Simulation summary

Task: estimate the HSE06+D3 result for monoclinic HfS2Br2 (C2/m) (under biaxial strain of +3% in the (001) plane) (remark: doubtful: two programs disagree under rev-vdW-DF2).
Answer: strain energy per atom 12.50 meV per atom

Q: What does r²SCAN give for hexagonal LuMg6Ca (P-6m2) (remark: without LO-TO splitting)?
A: The top zone-centre optical mode is 252 cm^-1.

Task: estimate the r²SCAN result for rhombohedral RhKCl6 (R-3).
Answer: volumetric mass density 3.080 g/cm3, average nearest-neighbour interatomic distance 2.438 Å, lattice parameter along the a axis 8.903 Å, unit-cell parameter c 8.358 Å and Cl-site bond distance averaged over the first neighbor shell 2.304 Å

Task: estimate the EAM (force field) result for hexagonal close-packed W.
Answer: cell volume per atom 14.5 Å3/atom
When W (Im-3m) is measured, the volume is 15.85 Å³/atom (diffraction).

Task: estimate the GGA-PBEsol result for Fe2Pt3Co2 (C2/m).
Answer: density of electronic states g(E) within roughly 0.2 eV on either side of the Fermi level 1.013 states/eV per atom, spin polarisation near the Fermi level -54.68 % and maximum atom-resolved spin moment 2.795 Bohr magnetons

Q: What does GGA-PBEsol give for ZnAl4As4Te (R3m) (on the lattice of ZnAl4As4Se)?
A: The bulk modulus B0 is 81 GPa.

Task: estimate the r²SCAN result for Sr3Sc2O7 (I4/mmm).
Answer: volumetric mass density 4.412 g/cm3, average nearest-neighbour interatomic distance 2.192 Å, lattice parameter along the a axis 4.101 Å and Sr-site bond distance averaged over the first neighbor shell 2.821 Å

Task: estimate the PBEsol+DMFT result for tetragonal Mn5WTi4 (P4/mmm).
Answer: calculated bandgap 0.00 eV

Q: What does TASK give for trigonal TiPbAs2O8 (P-3) (remark: doubtful)?
A: The average electron effective mass is 2.51 m₀.

Task: estimate the LDA result for monoclinic AsSbSeTe2 (C2) (P = 2 GPa).
Answer: cell volume per atom 26.4 Å3/atom

Q: What does r²SCAN give for Pt5AgSi (P4/mmm)?
A: The cell volume per atom is 15.6 Å3/atom.

Task: estimate the MACE-MPA-0 (machine-learned potential) result for tetragonal Zr2Si3C5 (I-4m2).
Answer: E_f -0.07 eV/atom